r2SCAN+rVV10 predicts that Zn2SiSe4 (I-42m, tetragonal) has a V/N of 23.5 A^3/atom.
r2SCAN predicts that Sc2GeSe4 (R-3m, rhombohedral) has a V/N of 24.4 A^3/atom.
r2SCAN predicts that Ti2Nb3Al (P-3m1, trigonal) has a V/N of 17.1 A^3/atom.
r2SCAN predicts that zinc chromate(VI) (Cmcm, orthorhombic) has a V/N of 11.9 A^3/atom.
Experimentally, NaSb (P21/c) has a volume of 29.80 Å³/atom (diffraction). r2SCAN+rVV10 gives NaSb (P21/c, monoclinic) a V/N of 29.0 A^3/atom.
r2SCAN gives Ti6Nb2CN7 (Imm2, orthorhombic) a V/N of 9.9 A^3/atom.
r2SCAN gives ErGaO3 (Pnma, orthorhombic) a V/N of 10.8 A^3/atom.
r2SCAN gives Cs6Ti2O7 (P21/c) a V/N of 24.2 A^3/atom.
r2SCAN predicts that Te2Se (P21212, orthorhombic) has a V/N of 36.9 A^3/atom.
r2SCAN+U predicts that KRh2VO6 (Cmc21) has a V/N of 14.7 A^3/atom.
r2SCAN predicts that TaWC2 (P63/mmc, hexagonal) has a V/N of 10.7 A^3/atom.
r2SCAN gives LuBi3O6 (Pc, monoclinic) a V/N of 15.6 A^3/atom.
PBEsol gives NaCaN4 (I41/amd, tetragonal) a V/N of 12.5 A^3/atom.
r2SCAN+rVV10 predicts that NaC4 (P-1, triclinic) has a V/N of 14.8 A^3/atom.
HSE06 gives Li16Al4SiTe12 (I23, cubic) a V/N of 23.6 A^3/atom.
PBEsol predicts that bismuth monosulfide (Fm-3m, cubic) has a V/N of 25.1 A^3/atom.
r2SCAN+rVV10 predicts that K2In2BiSb (C2/m, monoclinic) has a V/N of 33.5 A^3/atom.
r2SCAN gives Sc2AsSe (P63/mmc, hexagonal) a V/N of 20.6 A^3/atom.
When RhSi (P21/c) is measured, the volume is 13.04 Å³/atom (diffraction). r2SCAN predicts that orthorhombic rhodium monosilicide has a V/N of 13.7 A^3/atom.
r2SCAN gives Hf6C3N4 (R3) a V/N of 12.9 A^3/atom.
r2SCAN predicts that Li7CN2 (P4/mmm, tetragonal) has a V/N of 14.4 A^3/atom.
r2SCAN+rVV10 gives (NF3)(CF4) (Cm, monoclinic) a V/N of 12.9 A^3/atom.
r2SCAN+U predicts that Zn2NiSeO6 (C2/c) has a V/N of 10.5 A^3/atom.
r2SCAN gives Li2SrMgF6 (R3, rhombohedral) a V/N of 11.3 A^3/atom.